DFT results

## Cd5S2SeTe2 [I4mm], at 2 GPa
r2SCAN results
lattice constant a: 4.045 Å
lattice constant c: 28.81 Å
density: 6.768 g/cm³
mean distance to the nearest neighbour: 2.727 Å
mean distance from the Cd site to its 6 nearest neighbours: 2.872 Å

## AlCsSe2 [Immm, no. 71], P = 8 GPa
HSE06 results
onset of strong absorption (10 per μm): 4.651 eV
reflectance at 589 nm: 15.35 %
refractive index at 589 nm: 2.288
extinction coefficient at 589 nm: 0.000
refractive index at 193 nm: 2.914
extinction coefficient at 193 nm: 1.183

## AgCo3Ru [R3m, no. 160]
PBEsol results
density of states within about 0.2 eV of the Fermi level: 1.188 states/eV per atom
spin polarisation near the Fermi level: -38.39 %
largest spin moment on one atom: 1.666 μB

## SnGa2ZnN4 [Pm, no. 6]
PBEsol results
lowest optical phonon at the zone centre (negative if imaginary): 101.7 cm⁻¹

## TiWSi2 [Pmn21, no. 31], -1.2% equibiaxial strain in (010)
PET-MAD-S 1.6 (machine-learned potential) results
remark: doubtful: it relaxed to a cell whose proportions differ from the given one's by over 8%
energy relative to the unstrained cell: 4.352 meV/atom
mean in-plane stress, positive in tension: -3.961 GPa

## Sn3Pd2Ni2 [Amm2, no. 38]
PBEsol results
elastic Debye temperature: 232.7 K

## C6H15N3O7 [P21]
rVV10 results
lattice constant a: 7.586 Å
lattice constant b: 5.467 Å
lattice constant c: 12.78 Å
density: 1.517 g/cm³
mean distance to the nearest neighbour: 1.130 Å
β of the conventional cell: 94.90 °
measured: a = 7.851, b = 5.441, c = 12.806 Å (X-ray diffraction, on the paper's own axes)

## Fe4CoNi3B4 [Amm2]
SOGGA results
density of states within about 0.4 eV of the Fermi level: 0.760 states/eV per atom
spin polarisation near the Fermi level: -27.54 %
largest spin moment on one atom: 2.118 μB

## Y3C [R-3m, no. 166], P = 1.5 GPa
r2SCAN results
volume: 25.1 Å³ per atom

## HgBa2S3 [Pnma, no. 62]
r2SCAN results
mean electron mass: 0.33 electron masses

## Au2SrBaS2F2 [P4mm, no. 99]
vdW-DF2 results
hole mass (harmonic mean over directions): 0.751 m_e

## C8H12 [C2/c, no. 15], P = 4 GPa
HSE06+D3(BJ) results
calculated band gap: 7.30 eV

## scandium(III) telluride [Fmm2, no. 42]
r2SCAN+D3(BJ) results
hole mass (harmonic mean over directions): 0.335 m_e

## TiCdK2O4 [I-4, no. 82], +1.12% shear, axes [001] and [110]
r2SCAN+D3(BJ)-ATM results
remark: doubtful
hole mass (harmonic mean over directions): 5.951 m_e

## NbPbCaNaO6 [F-43m, no. 216]
HSE06 results
energy of formation: -2.08 eV per atom

## Pt4SrAs6 [C2/c, no. 15]
r2SCAN results
volume: 19.8 Å³ per atom

## C4N5Se3 [P-1, no. 2], P = 4.5 GPa
optB88-vdW results
calculated band gap: 0.00 eV

## Au6TiY [Pmm2, no. 25]
r2SCAN results
energy of formation: -0.55 eV per atom

## Sn2SSe, free-standing 2D crystal
PBEsol results
remark: without LO-TO splitting
top optical phonon: 271 cm⁻¹

## Pt2TaLi [P4/mmm, no. 123]
r2SCAN results
elastic constant C33: 163.3 GPa
elastic constant C44: 101.0 GPa
Poisson's ratio (Hill average): 0.273
longitudinal speed of sound in a polycrystal: 3.850 km/s
transverse speed of sound in a polycrystal: 2.152 km/s
elastic Debye temperature: 291.7 K

## CuSr5 [P4/mmm, no. 123]
r2SCAN+D3(BJ)-ATM results
density of states within about 0.2 eV of the Fermi level: 1.031 states/eV per atom

## InZn4Cu5 [P4/mmm, no. 123], under uniaxial strain of +0.8% in the [110] direction
PBEsol results
density of states within about 0.2 eV of the Fermi level: 0.232 states/eV per atom
energy relative to the unstrained cell: 0.375 meV/atom
uniaxial stress, positive in tension: 0.727 GPa

## Al3AgAs2Se2 [P-4m2, no. 115]
HSE06 results
lattice constant a: 3.990 Å
lattice constant c: 11.98 Å
density: 4.324 g/cm³
mean distance to the nearest neighbour: 2.465 Å

## Ga6InP7 [I-4m2, no. 119], -1% equibiaxial strain in (110)
r2SCAN results
mean electron mass: 0.32 electron masses

## SnLa3N2 [I4/mmm, no. 139]
HSE12 results
calculated band gap: 0.00 eV

## PtFeF6 [P-31c, no. 163], without spin polarization
r2SCAN results
volume: 11.0 Å³ per atom

## In6N3P2As [Pmm2, no. 25]
PBEsol results
energy of formation: 0.20 eV per atom

## B4P3As [I-42m, no. 121], under uniaxial strain of -2% in the [001] direction
DD-RSH-CAM results
calculated band gap: 1.51 eV

## MnCaSb2 [P4/nmm, no. 129]
PBEsol results
volume: 24.0 Å³ per atom

## Zn2ZrHf5O2 [Amm2, no. 38]
HSE06 results
calculated band gap: 0.00 eV

## Co2Lu2Y2Mg3 [Pm, no. 6]
PBEsol results
volume: 22.3 Å³ per atom

## KHBr2 [I4/mcm, no. 140]
PBEsol results
elastic constant C13: 6.75 GPa
elastic constant C33: 17.07 GPa
elastic constant C44: 5.32 GPa
Poisson's ratio (Hill average): 0.268
longitudinal speed of sound in a polycrystal: 2.729 km/s
transverse speed of sound in a polycrystal: 1.535 km/s